Calculated properties

* ordered Ba₀.₅Ca₀.₅SnTe₂ (P2/m): r2SCAN+SOC calculated direct gap Eg,dir 1.127 eV
* InAl₃P₃Bi (P3m1): hybrid DFT (HSE06) calculated direct gap Eg,dir 0.325 eV, GH 37.60 GPa, isotropic Young's modulus in the Voigt–Reuss–Hill (VRH) scheme 95.69 GPa, stiffness matrix element C11 124.7 GPa, stiffness matrix element C12 46.67 GPa, stiffness matrix element C13 35.35 GPa
* ordered Mg₀.₅Zn₀.₅O (P6̄m2), 1.5 GPa: GW (G0W0@PBE) calculated direct gap Eg,dir 3.833 eV [experimental value: Mg0.5Zn0.5O (alloy, P63mc): band gap 4.5 eV (film)]
* HfZrSnS₆ (Cm): CAM-B3LYP calculated direct gap Eg,dir 5.085 eV
* KLiCdO₂ (P3m1): WC calculated direct gap Eg,dir 1.190 eV
* Ag₂PbO₂ (C2/c), biaxial ε∥ = +2.4%, (010) plane: hybrid DFT (HSE06) calculated direct gap Eg,dir 2.632 eV
* Sc2S2Se (Immm), +1% uniaxial strain along [001]: hybrid DFT (HSE06) calculated direct gap Eg,dir 2.630 eV
* BeO (I4/m), biaxial ε∥ = +4.5%, (001) plane: r2SCAN50 calculated direct gap Eg,dir 10.98 eV [experimental value: unstrained BeO (wurtzite, P63mc): band gap 10.6 eV]
* AlN (Fm-3m): DFT-LDA calculated direct gap Eg,dir 5.875 eV [experimental value: AlN (F-43m): smallest direct gap 5.93 eV (film, spectroscopic ellipsometry)]
* ordered Sc₀.₅Al₀.₅N (Pmmn), [100] axis strained uniaxially by +3%: BLYP calculated direct gap Eg,dir 1.096 eV
* Al₆Si₅ (R3̄c), biaxially strained by -2.4% in the (0001) plane, cell otherwise fixed: WC calculated direct gap Eg,dir 0.894 eV
* RbMgP3O6 (R3): DFT-LDA calculated direct gap Eg,dir 4.008 eV
* SrGe2Te3 (P-3m1): hybrid DFT (HSE06) calculated direct gap Eg,dir 1.590 eV, hole eff. mass (directional harmonic avg.) 0.293 m_e, GH 32.09 GPa, isotropic Young's modulus in the Voigt–Reuss–Hill (VRH) scheme 77.88 GPa, stiffness matrix element C11 83.68 GPa, stiffness matrix element C12 16.37 GPa
* SrF2 (P-62m), on the lattice of BaF2: DD-RSH-CAM+SOC calculated direct gap Eg,dir 11.95 eV
* RbAsS2 (Cc), +2% biaxial strain in the (010) plane, other dimensions held: M06-SX calculated direct gap Eg,dir 3.109 eV
* MgZn3Se3Te (Pmm2): hybrid DFT (HSE06) calculated direct gap Eg,dir 2.263 eV
* In3GaAlP5 (Cm), at 2 GPa: DD-RSH-CAM calculated direct gap Eg,dir 2.158 eV
* Cd₆S₅Se (R3m): DFT (r2SCAN) calculated direct gap Eg,dir 1.218 eV
* Cs₂TiCl₄Br₂ (C2/m): DFT (r2SCAN) calculated direct gap Eg,dir 2.204 eV
* Rb₄ZnAs₂ (R3̄m): PBE0 calculated direct gap Eg,dir 1.989 eV
* Y₂LuAlO₆ (R3̄), biaxial ε∥ = +2%, (101̄0) plane: TASK calculated direct gap Eg,dir 6.206 eV
* ordered CdS₀.₂₅Se₀.₇₅ (R3̄m): hybrid DFT (HSE06) (remark: doubtful) calculated direct gap Eg,dir 0.569 eV
* In5P4Sb (Cm): DFT (r2SCAN) calculated direct gap Eg,dir 0.425 eV
* Cd4Hg2S3TeSe2 (Cm), -2.4% biaxial strain in the (001) plane: GW (G0W0@r2SCAN) calculated direct gap Eg,dir 0.605 eV
* ordered Hg₀.₅Zn₀.₅S₀.₇₅Te₀.₂₅ (P3m1): hybrid DFT (HSE06) (remark: doubtful: the run may have ended in a false, metastable or unconverged electronic or spin state) calculated direct gap Eg,dir 0.169 eV
* CaSnO₃ (Imma): hybrid DFT (HSE06) calculated direct gap Eg,dir 4.017 eV
* Rb2SrPb2Se4 (C2/m): hybrid DFT (HSE06) calculated direct gap Eg,dir 1.677 eV
* Ca₆Ge₂O (Fm3̄m), in the Ca₆Sn₂O lattice: hybrid DFT (HSE06) calculated direct gap Eg,dir 0.966 eV
* CsScSeTe (R3m): TASK calculated direct gap Eg,dir 2.245 eV
* Hf3TiO8 (C2/m), -1.6% biaxial strain in the (001) plane: RS-DDH calculated direct gap Eg,dir 4.612 eV
* CdBe₃S₃Se (Pmm2), [100] axis strained uniaxially by +1.5%: hybrid DFT (HSE06) calculated direct gap Eg,dir 3.555 eV, E_strained − E_unstrained 1.476 meV/atom, uniaxial stress (+ tensile, − compressive) 1.797 GPa
* Ga4NAs2Sb (I-4): DFT (r2SCAN) (remark: doubtful: the gap is so narrow that the bands may be crossed or inverted) calculated direct gap Eg,dir 0.018 eV